B3PW91 gives neutral antisite In on the Ga sublattice (next to 3 As and 1 P) in In2GaP2As [Cm, monoclinic] (36-atom cell) a theoretical widest DOS gap near the Fermi level EF of 1.583 eV and a theoretical occupied-unoccupied gap of 1.583 eV. DD-r²SCANH gives a S dopant on a Cl site in Sr2CuO2Cl [R-3m, rhombohedral] (1 in 4) (remark: doubtful: the run may have ended in a false, metastable or unconverged electronic or spin state) a theoretical widest DOS gap near the Fermi level EF of 3.644 eV, a theoretical occupied-unoccupied gap of 0.000 eV and a max. atomic spin moment ms of 0.366 μ_B. HSE predicts that neutral antisite Sn on the Pt sublattice (next to 1 Nb, 3 Sc and 4 Sn) in ScNbPt2Sn2 [Pmn2_1, orthorhombic] (24-atom cell) (remark: doubtful) has a theoretical widest DOS gap near the Fermi level EF of 0.215 eV. SOGGA11 predicts that a Te dopant on a Sb site (next to 3 Al and 1 Ga) in ordered Ga0.25Al0.75Sb [Pmm2, orthorhombic] (1 in 16) has a theoretical widest DOS gap near the Fermi level EF of 0.648 eV and a theoretical occupied-unoccupied gap of 0.000 eV. r²SCAN gives In5Al2NP6 [Cm, monoclinic] a theoretical widest DOS gap near the Fermi level EF of 0.656 eV and a theoretical occupied-unoccupied gap of 0.656 eV. r²SCAN predicts that a Rh dopant on an In site in orthorhombic InS [Pnnm, orthorhombic] (6.25% Rh) (remark: doubtful: it relaxed to a cell whose proportions differ from the given one's by over 8%) has a theoretical widest DOS gap near the Fermi level EF of 1.230 eV and a theoretical occupied-unoccupied gap of 1.230 eV. Experiment gives undoped InS (Pnnm) a band gap of 1.9 eV (single crystal, 300 K, optical measurements). HSE06+D3(BJ) predicts that NbS3-I has a theoretical widest DOS gap near the Fermi level EF of 0.950 eV and a theoretical occupied-unoccupied gap of 0.950 eV. Measurements on NbS3 (P-1) find a band gap of 1.0 eV (photoconduction edge). r²SCAN gives a Mg dopant on a Ni site in NiRhF6 [R-3, rhombohedral] (1 in 4) a theoretical widest DOS gap near the Fermi level EF of 1.726 eV and a theoretical occupied-unoccupied gap of 0.232 eV. HSE06+D3(BJ) gives In2GaSe2S [P3m1, trigonal] a theoretical widest DOS gap near the Fermi level EF of 1.375 eV and a theoretical occupied-unoccupied gap of 1.375 eV. SCAN+rVV10 predicts that a neutral vacant O site (site 2 of 3) in Ta2O5 [Cmcm, orthorhombic] (42-atom cell) has a theoretical widest DOS gap near the Fermi level EF of 3.580 eV and a theoretical occupied-unoccupied gap of 0.000 eV. Experimentally, undoped Ta2O5 (phase not stated) has a band gap of 4.0 eV. HISS+SOC gives Sn2Si4C5Ge [P2, monoclinic] a theoretical widest DOS gap near the Fermi level EF of 1.257 eV and a theoretical occupied-unoccupied gap of 1.257 eV. r²SCAN gives a neutral Al vacancy (next to 4 P) in GaAl5P3Sb3 [Pmm2] (24-atom cell) (remark: doubtful: the moment doesn't fit the electron count, so bands are partly filled on this k-mesh) a theoretical widest DOS gap near the Fermi level EF of 0.766 eV and a theoretical occupied-unoccupied gap of 0.000 eV. HSE gives InGaAl4P6 [P3m1] a theoretical widest DOS gap near the Fermi level EF of 1.801 eV and a theoretical occupied-unoccupied gap of 1.801 eV. LDA predicts that CaMg2S3 [Immm, orthorhombic] has a theoretical widest DOS gap near the Fermi level EF of 2.883 eV and a theoretical occupied-unoccupied gap of 2.883 eV. r²SCAN gives a Se dopant on a S site in ordered Cd0.8Hg0.2S0.2Te0.8 [R3m, rhombohedral] (1 in 4) a theoretical widest DOS gap near the Fermi level EF of 0.357 eV and a theoretical occupied-unoccupied gap of 0.357 eV. r²SCAN+rVV10 gives neutral antisite Bi on the Tl sublattice (site 1 of 2) in YTl2BiS4 [P2/m, monoclinic] (32-atom cell) a theoretical widest DOS gap near the Fermi level EF of 0.538 eV and a theoretical occupied-unoccupied gap of 0.000 eV. GGA-PBEsol predicts that As substituting for Bi (site 1 of 2) in Ca2Bi2O7 [Imma] (1 in 8) has a theoretical widest DOS gap near the Fermi level EF of 0.380 eV and a theoretical occupied-unoccupied gap of 0.380 eV. DD-RSH-CAM gives PbSiO3 [P2/c, monoclinic] a theoretical widest DOS gap near the Fermi level EF of 5.225 eV and a theoretical occupied-unoccupied gap of 5.225 eV. DD-r²SCANH gives Si substituting for P in chalcopyrite CdGeP2 [I-42d] (6.25% Si) a theoretical widest DOS gap near the Fermi level EF of 0.812 eV, a theoretical occupied-unoccupied gap of 0.500 eV, a net μ_spin per cell of 1 μ_B and a max. atomic spin moment ms of 0.262 μ_B. As measured, undoped CdGeP2 (I-42d) has a band gap of 1.8 eV. HSE gives a neutral interstitial Cu atom in TlGeSbBr6 [P312, trigonal] (27-atom cell) a theoretical widest DOS gap near the Fermi level EF of 1.980 eV, a theoretical occupied-unoccupied gap of 0.000 eV, a net μ_spin per cell of 1 μ_B and a max. atomic spin moment ms of 0.163 μ_B. SOGGA11-X predicts that Ge substituting for Ta in KTaO3 [C2/m] (1 in 6) (remark: doubtful) has a theoretical widest DOS gap near the Fermi level EF of 4.918 eV. As measured, undoped KTaO3 (perovskite, cubic, Pm-3m) has a band gap of 3.65 eV (77 K, second of two analyses, Faraday effect). HSE predicts that an In dopant on a Hg site (next to 2 Se and 2 Te) in Cd2Hg4Se3Te3 [Cm, monoclinic] (1 in 12) has a theoretical widest DOS gap near the Fermi level EF of 0.229 eV and a theoretical occupied-unoccupied gap of 0.000 eV. GGA-PBEsol gives BeCdHgTe3 [Cm, monoclinic] a theoretical widest DOS gap near the Fermi level EF of 0.709 eV and a theoretical occupied-unoccupied gap of 0.709 eV. HSE06+D3(BJ) gives a F dopant on an O site (site 2 of 3) in GeS2O8 [C2/m, monoclinic] (1 in 24) (remark: doubtful: it relaxed to a cell whose proportions differ from the given one's by over 8%) a theoretical widest DOS gap near the Fermi level EF of 2.259 eV, a theoretical occupied-unoccupied gap of 1.763 eV, a net μ_spin per cell of 1 μ_B and a max. atomic spin moment ms of 0.282 μ_B. AM05 gives a neutral vacant Zr site (4-fold site) in LaZr2NbO8 [C2, monoclinic] (24-atom cell) a theoretical widest DOS gap near the Fermi level EF of 1.774 eV and a theoretical occupied-unoccupied gap of 0.000 eV. r²SCAN gives ordered Cd0.375Hg0.375Zn0.25Se [Cmm2, orthorhombic] a theoretical widest DOS gap near the Fermi level EF of 0.484 eV and a theoretical occupied-unoccupied gap of 0.484 eV. HSE predicts that RbYIn2Cl6 [R3] has a theoretical widest DOS gap near the Fermi level EF of 4.348 eV and a theoretical occupied-unoccupied gap of 4.348 eV. PBE0 gives ordered InTe0.5Se0.5 [P-3m1, trigonal] a theoretical widest DOS gap near the Fermi level EF of 1.524 eV and a theoretical occupied-unoccupied gap of 1.524 eV. BEEF-vdW gives Fr2TaOCl5 [I4mm, tetragonal] a theoretical widest DOS gap near the Fermi level EF of 2.854 eV and a theoretical occupied-unoccupied gap of 2.854 eV. HSE gives a neutral Sr-on-Pb antisite in Sr3PbTe4 [P4/mmm] (32-atom cell) a theoretical widest DOS gap near the Fermi level EF of 2.080 eV and a theoretical occupied-unoccupied gap of 2.080 eV. HSE predicts that a Ga dopant on an Al site in monoclinic AlNbO4 (16.7% Ga) has a theoretical widest DOS gap near the Fermi level EF of 5.214 eV and a theoretical occupied-unoccupied gap of 5.214 eV. GW (G0W0@r²SCAN) predicts that neutral antisite N on the Ga sublattice (site 2 of 3) in ordered In0.125Ga0.625Al0.25N [C222, orthorhombic] (32-atom cell) has a theoretical widest DOS gap near the Fermi level EF of 1.394 eV and a theoretical occupied-unoccupied gap of 1.394 eV.